SnTiBa$_{2}$O$_{6}$ in #123 by PBEsol → ΔH$_{f}$ -2.8 eV per atom
TiBaO$_{2}$S in #6 by LDA → ΔH$_{f}$ -2.8 eV per atom
HfW$_{2}$Si$_{6}$ in #12 by PET-OMat-S (machine-learned potential) → ΔH$_{f}$ -0.3 eV per atom
HgPbTe$_{2}$ in #166 by PBEsol → ΔH$_{f}$ -0.2 eV per atom
YSc4AlN6 in Cm by r2SCAN → ΔH$_{f}$ -1.9 eV per atom
WReSnNbS$_{8}$ in #25 by PBE+D3(BJ) → ΔH$_{f}$ -0.6 eV per atom
Sn$_{2}$ZrBa$_{3}$O$_{9}$ in #123 by PBEsol → ΔH$_{f}$ -2.7 eV per atom
Mn$_{4}$BiY$_{3}$O$_{14}$ in #166 by PBE+U → ΔH$_{f}$ -2.6 eV per atom
CoMnV$_{2}$ in #123 by SevenNet-l3i5 (machine-learned potential) → ΔH$_{f}$ -0.2 eV per atom
CrTi$_{2}$N$_{3}$ in #12 by r2SCAN (remark: doubtful: it includes the strain energy of another functional's geometry) → ΔH$_{f}$ -1.5 eV per atom
ZrI2, sheet by PBEsol → ΔH$_{f}$ -1.2 eV per atom
hexagonal WSi2 in P6222 by PBE → ΔH$_{f}$ -0.3 eV per atom; vs observed: WSi2 (tetragonal, I4/mmm): formation enthalpy = -22.4 kcal/mol
Al$_{2}$MgCGe in #156 by PET-OMat-S (machine-learned potential) → ΔH$_{f}$ 0.1 eV per atom
CuPt-ordered Ga$_{2}$PAs in #160 by PBEsol → ΔH$_{f}$ -0.3 eV per atom
PdPt3SiGe3 in Pm by MACE-MPA-0 (machine-learned potential) → ΔH$_{f}$ -0.5 eV per atom
MoW$_{2}$VSi$_{8}$ in #123 by PET-OMat-S (machine-learned potential) → ΔH$_{f}$ -0.4 eV per atom
rock-salt TaC by rSCAN → ΔH$_{f}$ -0.8 eV per atom; vs observed: formation enthalpy = -146.5 kJ/mol (298 K)
AlGaNSb in #25 by LDA (remark: doubtful: it includes the strain energy of another functional's geometry) → ΔH$_{f}$ -0.3 eV per atom
GaAl$_{2}$N$_{3}$ in #156 by SevenNet-l3i5 (machine-learned potential) → ΔH$_{f}$ -1.1 eV per atom
Sn2CSi in Pmm2 by PBE (remark: doubtful: it relaxed to a cell whose proportions differ from the given one's by over 8%) → ΔH$_{f}$ 0.5 eV per atom
wüstite (FeO), relaxed from R$\bar{3}$m by r2SCAN (remark: doubtful: it includes the strain energy of another functional's geometry) → ΔH$_{f}$ -1.3 eV per atom; vs observed: formation enthalpy = -1.41 eV/atom
YRbOS in #25 by r2SCAN → ΔH$_{f}$ -2.3 eV per atom
In3BP2As2 in Pmm2 by PBEsol+D3(BJ) (remark: doubtful: it includes the strain energy of another functional's geometry) → ΔH$_{f}$ 0.0 eV per atom
Ge$_{2}$Al$_{2}$Te$_{5}$ in #164 by rev-vdW-DF2 → ΔH$_{f}$ -0.2 eV per atom
PdZnMg$_{2}$ in #225 by PBE → ΔH$_{f}$ -0.4 eV per atom
CrLi$_{2}$GeO$_{5}$ in #31 by PBE+U → ΔH$_{f}$ -2.2 eV per atom
Ni$_{5}$Y in #191 by PET-OMat-S (machine-learned potential) → ΔH$_{f}$ -0.3 eV per atom; vs observed: formation enthalpy = -204.6 kJ/mol, or -0.3534 eV/atom (298 K, experimental value quoted from Pasturel et al.)
Cd4Te3Se in P-43m by PET-MAD-S 1.6 (machine-learned potential) → ΔH$_{f}$ -0.6 eV per atom
ZrSiC$_{2}$ in #156 by PBEsol → ΔH$_{f}$ 0.0 eV per atom
β-V$_{2}$N in #162 by PBEsol → ΔH$_{f}$ -1.1 eV per atom; vs observed: formation enthalpy = -264.5 kJ/mol, or -0.9138 eV/atom (298 K)
In3NPAs in P3m1 by PET-MAD-S 1.6 (machine-learned potential) → ΔH$_{f}$ -0.1 eV per atom
VNbTa$_{2}$Ge$_{2}$ in #156 by rev-vdW-DF2 (remark: doubtful: it includes the strain energy of another functional's geometry) → ΔH$_{f}$ 0.1 eV per atom